First-principles data

AuKCl4 (P2_1/c) was studied in r2SCAN meta-GGA, where its average volume per atom equals 28.3 Å³ per atom. In experiments on AuKCl4 (P21/c), the volume is 27.61 Å³/atom (diffraction).
USrBa2O6 (R-3) was studied in MACE-MPA-0 (machine-learned potential), where its average volume per atom equals 18.0 Å³ per atom.